Simulation summary

Within HSE06, CuAu-ordered Al0.5Ga0.5As (#115) is found to have a calculated E_gap of 1.88 eV.

A (100) slab of VReSi4 (#12) (15.3 Å slab) was studied in r2SCAN, where its calculated E_gap equals 0.00 eV.

Within PBE, a (110) slab of Pt2Pd3 (#71) (9.1 Å slab) is found to have a calculated E_gap of 0.00 eV.

Within r2SCAN, Ti2V2CN (#12) is found to have a calculated E_gap of 0.00 eV.

Within PW91, a (100) slab of Ni3Fe (#59) (4.0 Å slab) is found to have a calculated E_gap of 0.00 eV.

Within LDA (VWN), a (111) slab of VZn3 (#221) (6.5 Å slab) is found to have a calculated E_gap of 0.00 eV.

Within PBEsol, a thin (110)-oriented layer of InP (indium monophosphide) (approx. thickness 10 Å, N instead of the outermost P) (remark: doubtful: the gap is so narrow that the bands may be crossed or inverted) is found to have a calculated E_gap of 0.13 eV.

In experiments on bulk GaN (hexagonal, P63mc), the band gap is 3.45 eV. Within r²SCAN+D4, a (10-10) slab of wurtzite gallium mononitride (#186) (8.3 Å slab) is found to have a calculated E_gap of 1.96 eV.

Within PBEsol, a (010) slab of orthorhombic barium dihydride (10.3 Å slab) is found to have a calculated E_gap of 2.50 eV.

A (11-20) slab of CdHgSSe (#156) (4.3 Å slab) was studied in PBE, where its calculated E_gap equals 1.80 eV.

Sb8Te5S7 (Pm) was studied in PBE+D3(BJ), where its calculated E_gap equals 0.39 eV.

Measurements on bulk SnSe2 (trigonal, P-3m1) find a band gap of 0.97 eV (indirect). Within PBE+D3(BJ), a sheet of 4H-SnSe2 (P63mc) (5 layers) is found to have a calculated E_gap of 0.36 eV.

A (11-20) slab of ordered Sc0.75In0.25N (#166) (8.0 Å slab) was studied in PBE0, where its calculated E_gap equals 2.07 eV.

In the lab, NiAl3 (Pnma) shows a band gap of 0 eV (metallic, no gap). Within r2SCAN, NiAl3 (C2/m) is found to have a calculated E_gap of 0.00 eV.

Within PBE0, AlTaO4 (aluminum orthotantalate) (#36) is found to have a calculated E_gap of 5.68 eV.

Experiment gives MgZn2O3 (alloy, P63mc) a band gap of 3.99 eV (film, optical transmission). A (100) slab of MgZn2O3 (#36) (14.6 Å slab) was studied in PBEsol, where its calculated E_gap equals 1.72 eV.

ordered Hf0.5Zr0.5S2 (#12) was studied in rev-vdW-DF2, where its calculated E_gap equals 0.73 eV.

Within HSE06@PBE, Zn2InGaAl2O8 (C2/m) is found to have a calculated E_gap of 4.22 eV.

Experiment gives bulk YN (Fm-3m) a band gap of 1.5 eV. The (001) surface of rock-salt YN (Fm-3m) (17.2 Å film) was studied in HSE06@PBE, where its calculated E_gap equals 1.32 eV.

Within PBE, InGaAl2O6 (#8) is found to have a calculated E_gap of 1.94 eV.

When bulk V2O5 (Pmmn) is measured, the band gap is 2.3 eV. A (010) slab of alpha-vanadia (11.7 Å slab) was studied in PBEsol, where its calculated E_gap equals 1.22 eV.

TiPdGe (#189) was studied in revTPSS, where its calculated E_gap equals 0.00 eV.

The (11-20) surface of Sr2NI (R-3m) (4.0 Å film) was studied in PBEsol+D3(BJ), where its calculated E_gap equals 1.57 eV.

Within HSE06@PBE, Cs6KRbBr4I4 (#12) is found to have a calculated E_gap of 4.83 eV.